Computed values

r2SCAN meta-GGA run on tetragonal AlCoMnRh in #131 finished: net spin moment = 1.06 μB per atom
r2SCAN meta-GGA run on tetragonal AuTi3 in #123 finished: average volume per atom = 17.0 Å^3/atom; vs measured: AuTi3 (Pm-3m): volume = 17.83 Å³/atom (diffraction)
r2SCAN meta-GGA run on triclinic Au8Ge3S12Si in #1 finished: conduction-band effective mass = 1.08 m₀
DFT (PBEsol) run on trigonal Ba2BrI3 in #164 finished: average volume per atom = 37.6 Å^3/atom
HSE06 hybrid DFT run on beta-BiFeO3 in Pnma, at 2 GPa (remark: not the ground state) finished: maximum spin magnetic moment on a single atom = 4.240 μB; vs measured: BiFeO3 (R3c): ordered moment = 3.9 μB (for Fe, give or take 0.2, including the spin that spreads onto neighbouring oxygen, at 5 K, by inelastic neutron scattering, on a single crystal)
HSE06 hybrid DFT run on trigonal AgF6PtTl in #149 finished: calculated minimum vertical band gap = 3.558 eV, hole effective mass (harmonic mean over directions) = 2.819 m₀
DFT-LDA run on rhombohedral CdMgO4Zn2 in #160, (11-20)-plane biaxial strain: +3% finished: calculated minimum vertical band gap = 0.308 eV
PET-OMat-S (machine-learned potential) run on tetragonal V8Zn in #139 finished: Voigt–Reuss–Hill shear modulus = 33.81 GPa, modulus of elasticity (Hill average) = 94.79 GPa, c11 = 207.5 GPa, c12 = 139.6 GPa, c13 = 133.2 GPa, c33 = 224.1 GPa